Computed values

Crystal, Symmetry, System, Functional, Remark, Result, experiment
ordered SrS₀.₇₅Se₀.₂₅, Pm-3m, -, EV93, -, harmonic average of the effective mass of holes over crystal directions 0.587 m_0, -
TiWCu, P4/nmm, under biaxial strain of +1.2% in the (110) plane, PET-MAD-S 1.6 (machine-learned potential), -, mean atomic volume 14.8 Å3/atom, -
Pd₂AgZn, Fm-3m, 16 GPa, HISS, -, lowest Γ-point phonon frequency excluding acoustic modes (imaginary reported as negative) 179.1 cm-1, -
MgYAuGa, F-43m, -, PBEsol, -, E_f -0.66 eV per atom, -
MgScPtAu, F-43m, -, PET-MAD-S 1.6 (machine-learned potential), -, Hill shear modulus 30.06 GPa; VRH-averaged elastic modulus E 81.95 GPa; single-crystal elastic constant C11 121.0 GPa; single-crystal elastic constant C12 89.27 GPa; single-crystal elastic constant C44 46.07 GPa; Hill-averaged Poisson ratio 0.363, -
MoAs, P-6m2, "-3% uniaxial strain along [0001], other dimensions held", r2SCAN, -, phonon-limited in-plane resistivity ρab at 300 K 14.39 μΩ·cm; e-ph resistivity at 300 K (I ∥ c) 10.58 μΩ·cm; electron-phonon coupling constant λ 0.244; mean free path le of conduction electrons at 300 K 9.723 nm, -
ottemannite tin sesquisulfide, Pnma, under biaxial strain of -1% in the (001) plane, r2SCAN+rVV10, -, lowest Γ-point phonon frequency excluding acoustic modes (imaginary reported as negative) 34.09 cm-1, -
CsTlIn₂I₄, P2/m, "uniaxial [010] strain of +1%, laterally clamped", r2SCAN, without LO-TO splitting, ω_max(Γ) 77 cm-1, -
Sr₃AsSb, Pmmn, -, rev-vdW-DF2, -, E_f -1.11 eV per atom, -
TaHfMoP₃, R3, -, PET-OMAD-S (machine-learned potential), without LO-TO splitting, ω_max(Γ) 382 cm-1, -
ordered Ta₀.₅Nb₀.₅W₂, P-3m1, -, r2SCAN, -, ρ0 × λ (∥ c) 9.021 10⁻¹⁶ Ω m², -
germanium carbide, P-6m2, under biaxial strain of -2% in the (0001) plane, GLLB-SC, -, calculated Eg^dir 2.260 eV, -
Ba2Cu2O3, C2/m, -, r2SCAN, -, unit cell dimension a 13.34 Å; lattice constant b 4.073 Å; unit cell dimension c 5.583 Å; mass density 5.054 g/cm^3; mean NN distance 1.991 Å; conventional-cell β 103.1 °, -
In₃GaAlN₅, Cm, -, PBE0, -, calculated VBM–CBM gap 2.17 eV, -
TiTaP, Pmmn, -, MACE-MPA-0 (machine-learned potential), doubtful: it relaxed to a cell whose proportions differ from the given one's by over 8%, Hill shear modulus 50.58 GPa; VRH-averaged elastic modulus E 138.5 GPa; Hill-averaged Poisson ratio 0.369; longitudinal sound speed in the polycrystalline material 5.172 km s⁻¹; transverse acoustic velocity vT in polycrystalline form 2.354 km s⁻¹; Debye temperature from elastic constants 315.2 K, -
SiCl3, R-3, -, HSE06+D3, without LO-TO splitting, ω_max(Γ) 621 cm-1, -
lithium borocarbide, P-6m2, -, PBEsol, -, mass density 2.170 g/cm^3; mean NN distance 1.841 Å; unit cell dimension a 2.737 Å; unit cell dimension c 3.511 Å; average distance from the Li site to its 18 nearest neighbors 2.487 Å, -
Ti2CuB2, Cmmm, -, PET-OMAD-S (machine-learned potential), -, bulk modulus B0 177 GPa, -
indium, Cmcm, -, r2SCAN, -, mean atomic volume 26.6 Å3/atom, In (I4/mmm): volume 25.49 Å³/atom (diffraction)
OsRuFe₂P₈, C2/m, under uniaxial strain of +2% in the [001] direction, HSE06, -, maximum distance from Fe to its first-shell neighbors 2.275 Å; strain averaged over the two transverse directions -0.308 %, -
SnHf2SiO8, C2/m, on the lattice of SnGe2SiO8, PBEsol, -, calculated VBM–CBM gap 2.66 eV, -
MoNi, P2₁/m, -, r2SCAN, without LO-TO splitting, ω_max(Γ) 275 cm-1, -
BeCdGeTe4, I-4, -, PBEsol, -, lowest Γ-point phonon frequency excluding acoustic modes (imaginary reported as negative) 50.78 cm-1, -
FrAuSe, Cmcm, -, HISS, -, calculated VBM–CBM gap 2.68 eV, -
TlPS₂TeSe, P1, -, SCAN, -, harmonic average of the effective mass of holes over crystal directions 0.603 m_0, -
BaAg₅, F-43m, -, r2SCAN, -, E_f -0.10 eV per atom, -
Fr₂AgBiCl₆, Fm-3m, -, r2SCAN, -, conduction-band effective mass 0.38 m_0, -
Ga₂Al₄N₅P, P3m1, -, revTPSS, -, density of states within about 0.4 eV of the Fermi energy 0.067 states/eV per atom, -
MgO, Fm-3m, +2.25% uniaxial strain along [111], PBEsol, -, calculated Eg^dir 4.404 eV, unstrained MgO (Fm-3m): band gap 7.8 eV
Ga2PAs, P3m1, "+1% biaxial strain in the (0001) plane, other dimensions held", r2SCANh, -, calculated VBM–CBM gap 1.64 eV, "unstrained Ga2PAs (alloy, F-43m): band gap 2.0 eV (300 K)"
silver aluminum selenide, P3m1, under uniaxial strain of -0.75% in the [1-100] direction, PBEsol+D3(BJ), -, mean atomic volume 20.1 Å3/atom, unstrained AgAlSe2 (I-42d): volume 23.83 Å³/atom (diffraction)
bismuth sulfobromide, P3m1, -, r2SCAN+D3(BJ), -, lowest Γ-point phonon frequency excluding acoustic modes (imaginary reported as negative) 73.33 cm-1; lattice thermal conductivity (κxx + κyy + κzz)/3 at 300 K 2.739 W m-1 K-1; κph(300 K) perpendicular to the c axis 3.648 W m-1 K-1; κL along the c axis at 300 K 0.919 W m-1 K-1; orientation-averaged phonon thermal conductivity at 300 K for isotopically pure material 2.749 W m-1 K-1, -